DFT results

We ran DFT (r2SCAN) on In on the Si site in C54 titanium disilicide (1 out of 24) and found that its electronic density of states near the Fermi level (within about 0.4 eV) is 0.373 states/eV per atom.
We ran rVV10 on In7GaSe8 (indium gallium selenide) (space group Cm, No. 8) and found that its lowest optical phonon frequency at Γ (imaginary shown as negative) is 39.01 cm-1.
When TiNbW2N4 (titanium niobium tungsten nitride) (space group Pmm2, No. 25) is calculated with DFT (PBEsol), the electronic density of states near the Fermi level (within about 0.4 eV) is 0.319 states/eV per atom.
We ran DFT (r2SCAN) on a (100)-oriented surface of Fe-Rh-Pd compound Fe3RhPd2 (space group Cmmm, No. 65) (d_slab = 7.5 Å) and found that its total magnetic moment per atom is 1.89 μB per atom.
We ran r2SCAN+D3(BJ) on TaBSe (space group R-3m) and found that its electronic density of states near the Fermi level (within about 0.4 eV) is 0.187 states/eV per atom.
When TiP4 (titanium phosphide) (space group C2/c, No. 15) is calculated with DFT (PBEsol), the electronic density of states near the Fermi level (within about 0.4 eV) is 0.492 states/eV per atom.
When S substituting for Se (next to 4 Zn) in CdZn3Se4 (space group P-4m2) (1 in 16) is calculated with vdW-DF2 (remark: doubtful: it includes the strain energy of another functional's geometry), the substitution energy E_sub is -0.36 eV.
We ran hybrid DFT (HSE06) on a (001)-oriented surface of CsTlF2 (cesium thallium fluoride) (space group C2/m, No. 12) (d_slab = 5.4 Å) and found that its mean nearest-neighbour (NN) spacing is 2.641 Å, its extent of the slab's atomic coordinates along the surface normal is 3.786 Å and its minimum interatomic distance is 2.472 Å.
We ran HISS on the (110) surface of Co5Si (space group P4/mmm) (5.4 Å film) (remark: doubtful: it includes the strain energy of another functional's geometry) and found that its surface formation energy is 0.93 J/m^2.
We ran DFT-LDA on a neutral O interstitial in Ra2ScPtO6 (space group Fm-3m) (40-atom cell) and found that its electronic density of states near the Fermi level (within about 0.4 eV) is 0.467 states/eV per atom.
We ran DFT (r2SCAN) on the V-Cr compound V3Cr5 (space group Im-3m, No. 229) and found that its a is 5.755 Å.
When Re on the Pd site in orthorhombic palladium diselenide (1 out of 8) is calculated with DFT (r2SCAN), the a is 6.204 Å, the cell parameter along the b axis is 6.204 Å, the cell length c is 6.204 Å, the doped-site bond distance d_avg, averaged over the 6 nearest neighbours is 2.489 Å and the volumetric strain based on volume per atom is -1.527 %.
We ran PBEsol+SOC on CoLa2Ba2Te2O12 (space group R-3, No. 148) and found that its maximum local spin moment is 2.549 Bohr magnetons and its magnitude of the largest atomic orbital magnetic moment is 0.161 Bohr magnetons. When it is measured, the ordered moment is 0.63 μB (for Co, 1.6 K, powder neutron diffraction).
We ran DFT (PBEsol) on neutral O in an interstitial position in Ba-Rh compound Ba2Rh (space group P4_2/mnm, No. 136) (24-atom supercell, Ba-rich conditions) and found that its defect formation enthalpy ΔH_f is -4.36 eV.
When a (110)-oriented surface of Sr-Y-Ni-Ga compound SrY2Ni4Ga2 (space group C2/m, No. 12) (d_slab = 7.6 Å) is calculated with DFT (r2SCAN), the electronic density of states near the Fermi level (within about 0.2 eV) is 0.790 states/eV per atom.
When a (100)-oriented surface of KAuCl2 (potassium gold chloride) (space group C2/m, No. 12) (d_slab = 16.3 Å) is calculated with WC, the E_vac − E_CBM is 2.76 eV.
When Ta on the Ti site in LiNbO3-type magnesium titanium trioxide (space group R3c, No. 161) (1 out of 8) is calculated with hybrid DFT (HSE06), the computed largest energy gap near the Fermi level is 4.638 eV, the computed energy gap between occupied and unoccupied states is 0.000 eV, the total magnetization of the cell is 1 Bohr magnetons and the maximum local spin moment is 0.258 Bohr magnetons. Experiment gives undoped MgTiO3 (geikielite, R-3) a band gap of 3.7 eV.
We ran hybrid DFT (HSE06) on a 2D slab of mercury diiodide and found that its E_vac − E_CBM is 4.17 eV.
We ran N12 on Mg substituting for Ta in TaTe4 (space group C2/c) (1 in 6) and found that its computed energy gap between occupied and unoccupied states is 0.000 eV.
We ran DFT (r2SCAN) on a neutral Te-site vacancy (site 6 of 6) in Cd2HgZn3Te6 (cadmium mercury zinc telluride) (space group Pm, No. 6) (relative to the pure elements, supercell of 24 atoms) and found that its defect formation enthalpy ΔH_f is 1.91 eV.
We ran DFT-LDA on a (110)-oriented surface of NiCuTe (nickel copper telluride) (space group F-43m, No. 216) (d_slab = 10.2 Å) and found that its WF is 4.92 eV.
When Hg substituting for In in La4RhIn (space group C2/c) (1 in 4) is calculated with optB88-vdW (remark: doubtful: it includes the strain energy of another functional's geometry), the substitution energy E_sub is 0.04 eV.
When a (10-11)-oriented surface of V-Cr compound V4Cr (space group R-3m, No. 166) (d_slab = 3.4 Å) is calculated with DFT (r2SCAN), the surface formation energy is 2.95 J/m^2.
When ZrTiV2N4 (space group R-3m) is calculated with DFT (PBEsol), the enthalpy of formation is -1.48 eV/atom.
When Y3CuSnSeS6 (space group P1) (close pair) is calculated with OFR2 (remark: doubtful: it includes the strain energy of another functional's geometry), the pair interaction energy E_int (negative values indicate attraction) is -0.160 eV.
We ran vdW-DF3-opt2 on a neutral H interstitial in Hf2ZrPd9 (space group P4/mmm) (24-atom cell) (remark: doubtful: the average over energy may be far from the value at the Fermi level itself, and can even change the other way) and found that its electronic density of states near the Fermi level (within about 0.4 eV) is 0.323 states/eV per atom.
We ran mBJ on Hg2SeS (space group P2_1/m, No. 11) (remark: doubtful) and found that its hole effective mass m_h* harmonically averaged over directions is 0.876 m_e.
When a (001)-oriented surface of Ca2NbN3 (calcium niobium nitride) (space group C2/c, No. 15) (d_slab = 5.3 Å) is calculated with hybrid DFT (HSE06), the computed lowest direct band-gap energy E_dir is 2.779 eV.
When the Sc-Pd-Ni compound Sc4PdNi3 (space group R-3m, No. 166) is calculated with DFT (r2SCAN), the a is 4.507 Å and the cell length c is 22.09 Å.
We ran DFT (r2SCAN) on a (010)-oriented surface of RuBiSb (ruthenium bismuth antimonide) (space group P2_1/c, No. 14) (d_slab = 10.2 Å) and found that its WF is 4.56 eV.
We ran HISS on a (11-20)-oriented surface of PdNiF6 (palladium nickel fluoride) (space group R-3, No. 148) (d_slab = 12.3 Å) and found that its computed band-gap energy is 3.68 eV.
We ran DFT (PBEsol) on Zn2Al3GaSe4S4 (space group P222) and found that its V/N is 21.7 Å^3/atom.